Q: What does HSEsol give for RbClO$_{3}$ in R3m (remark: the highest of several in any direction)?
A: The wavenumber of the LO mode at the zone centre is 1089 cm^-1.

Task: estimate the r²SCAN+rVV10 result for CsInCl$_{3}$ in I4/m.
Answer: lattice constant a 16.860 Å and unit-cell edge length c 10.983 Å

Q: What does optB86b-vdW give for HfB2O5 in P21/c?
A: The average volume per atom is 9 Å3/atom.

Task: estimate the revPBE+D3 result for Mo.
Answer: elastic stiffness coefficient c$_{33}$ 511 GPa, elastic stiffness coefficient c$_{44}$ 119 GPa and elastic stiffness coefficient c$_{66}$ 119 GPa
In the lab, Mo (Im-3m) shows a C44 of 109 GPa (bcc, single crystal).

Task: estimate the rev-vdW-DF2 result for NaB$_{3}$O$_{5}$ in P2$_{1}$/c.
Answer: formation energy per atom -2.5 eV/atom
Experiment gives NaB3O5 (P21/c) a formation enthalpy of -2.6476 eV/atom (monoclinic, 298 K).

Q: What does vdW-DF2 give for FeB-type YPt in Pnma?
A: The formation energy per atom is -1.5 eV/atom.
In the lab, YPt (Pnma) shows a formation enthalpy of -208 kJ/mol (powder, direct synthesis calorimetry at 1473 K).

Q: What does HSEsol give for α-CdSO4?
A: The computed bandgap energy is 5.4 eV.

Task: estimate the PBE0 result for CsCeCdSe3 in Cmcm (on the r2SCAN+rVV10 structure).
Answer: computed bandgap energy 3.8 eV
Experimentally, it has a band gap of 2.4 eV (orthorhombic).

Task: estimate the r²SCAN result for antifluorite Mg$_{2}$Si.
Answer: high-frequency dielectric constant ε$_{∞}$ 12.4
When Mg2Si (Fm-3m) is measured, the electronic permittivity is 13.3 (300 K, quoted from Madelung's handbook).

Q: What does r²SCAN give for EuB$_{6}$ in Pm$\bar{3}$m?
A: The bulk modulus B is 158 GPa.
Measurements on it find a bulk modulus of 167 GPa (200 K, from elastic constants).

Task: estimate the DFT-LDA result for Rb4Ge(P2S6)2 in C2/c.
Answer: lattice constant a 11.693 Å, lattice constant b 7.817 Å, unit-cell edge length c 22.989 Å and ∠(a, c) 99.09 degrees

Task: estimate the PBE0 result for aragonite CaCO3 in Pnma.
Answer: computed bandgap energy 7.0 eV